Calculated properties

Q: What does LDA give for La2Mn2O3Se2 (I4/mmm) (-2% uniaxial strain along [100])?
A: The net magnetic moment is 0.00 μB/atom.

Q: What does MACE-MPA-0 (machine-learned potential) give for CrFeB8 (P2/m) (+3% [100] uniaxial strain, lateral dimensions fixed)?
A: The energy relative to the unstrained cell is 9.860 meV/atom and the uniaxial stress, positive in tension is 13.94 GPa.

Task: estimate the PBEsol result for HfZr (P-3m1).
Answer: density 10.15 g/cm³, mean distance to the nearest neighbour 3.105 Å, lattice constant a 3.174 Å, lattice constant c 10.11 Å and mean distance from the Hf site to its 12 nearest neighbours 3.139 Å

Task: estimate the rVV10 result for Heusler LiAg2Sn (Fm-3m).
Answer: volume 18.8 Å³/atom
Measurements on LiAg2Sn (Fm-3m) find a volume of 17.90 Å³/atom (293 K, diffraction).

Q: What does PW91 give for V2W2CN3 (Pmm2)?
A: The volume is 9.7 Å³/atom.

Q: What does PBEsol give for CoAl (P213) (+3.6% equibiaxial strain in (111))?
A: The density of states within about 0.2 eV of the Fermi level is 0.895 states/eV per atom, the energy relative to the unstrained cell is 26.77 meV/atom and the mean in-plane stress, positive in tension is 9.503 GPa.

Task: estimate the PET-OMat-S (machine-learned potential) result for TaMo (R-3m) (under 6 GPa pressure).
Answer: volume 16.9 Å³/atom

Q: What does r2SCAN give for ordered FeGa0.6Al0.4 (C2/m)?
A: The theoretical band gap is 0.00 eV.

Q: What does PBE give for ordered NaGeCl1.5Br1.5 (P-4m2) (remark: doubtful: the gap is so narrow that the bands may be inverted)?
A: The mean electron effective mass is 0.07 m_e.

Q: What does PBEsol give for YLu2F9 (P-3m1) (remark: doubtful)?
A: The hole mass (harmonic mean over directions) is 2.350 m_e.

Task: estimate the revPBE result for CrSeO4 (C2/c).
Answer: net magnetic moment 0.67 μB/atom

Q: What does PBEsol give for ScMn2Sb2 (P-3m1) (-2.4% biaxial strain in the (0001) plane)?
A: The strain normal to the (0001) plane is 3.629 %.